How well do first-principles methods describe C6H20I4N2O2Pb (P21/c)?

Volume
- calculated, r2SCAN+rVV10: 12.54 Å³/atom
- experiment: 12.84 Å³/atom (173 K, diffraction)